Simulation summary

orthorhombic ordered Cd$_{0.25}$Zn$_{0.75}$O (No. 38) by PBEsol -> volume 13 Å³/atom
chalcopyrite silver aluminum disulfide, -1% uniaxial strain along [001] by HSE06 -> calculated band gap 3.2 eV [observed: AgAlS2 (I-42d): band gap = 3.19 eV (the energy of the direct band-edge exciton, at 300 K, by thermoreflectance spectroscopy, on a single crystal)]
orthorhombic VRh (No. 51) by LDA -> formation energy -0.3 eV/atom
monoclinic ordered TiS$_{0.5}$Se$_{0.5}$Te (No. 5), on the lattice of Sn2SSeTe2 by HSE06 -> calculated band gap 0.6 eV
orthorhombic CrAg$_5$ (No. 65) by LDA -> calculated band gap 0.0 eV
rhombohedral Y$_2$In$_2$S (No. 166) by r2SCAN -> lattice constant a 3.740 Å, lattice constant c 32.87 Å, density 5.499 g/cm³, mean distance to the nearest neighbour 2.752 Å, shortest distance from Y to its first shell of neighbours 2.710 Å, longest distance from Y to its first shell of neighbours 2.710 Å
tetragonal ZrGa$_2$Al (No. 119) by PBEsol -> elastic constant C13 47.99 GPa, elastic constant C33 210.3 GPa, elastic constant C44 86.14 GPa, Drude plasma energy (mean over directions) 4.885 eV, Drude plasma energy (in the basal plane) 5.050 eV, Drude plasma energy (along c) 4.536 eV
Ga2AlPSb2 (P3m1) by r2SCAN (remark: without LO-TO splitting) -> highest zone-center phonon 360 cm-1
monoclinic Ag$_2$ZnSnS$_4$ (AZTS) (No. 7) by PBEsol -> electron effective mass 0.09 m_e
Cd6S3SeTe2 (C2/m) by LDA (remark: doubtful: it includes the strain energy of another functional's geometry) -> formation energy -0.5 eV/atom
beta-indium(II) selenide, +2% uniaxial strain along [1-100], other dimensions held by HSE06+D3 -> calculated band gap 1.1 eV [observed: unstrained InSe (P63/mmc): band gap = 1.28 eV]
monoclinic Ag$_4$HfTe$_3$S (No. 8) by WC (remark: doubtful: it includes the strain energy of another functional's geometry) -> formation energy -0.3 eV/atom
rhombohedral Ba$_3$Sc$_4$O$_9$ (No. 148), +3% biaxial strain in the (11-20) plane by r2SCAN (remark: doubtful: two programs disagree under PBEsol) -> energy relative to the unstrained cell 21.35 meV/atom
tetragonal ZrAlSe (No. 129) by HISS (remark: without LO-TO splitting) -> highest zone-center phonon 389 cm-1
AlSb (aluminium antimonide), +1.6% biaxial strain in the (110) plane by PBEsol -> energy relative to the unstrained cell 4.931 meV/atom, mean in-plane stress, positive in tension 1.690 GPa
tetragonal TaRu$_5$Si$_4$ (No. 123), +1.5% biaxial strain in the (110) plane, other dimensions held by HSE06 -> density of states within about 0.2 eV of the Fermi level 0.300 states/eV per atom, mean in-plane stress, positive in tension 8.278 GPa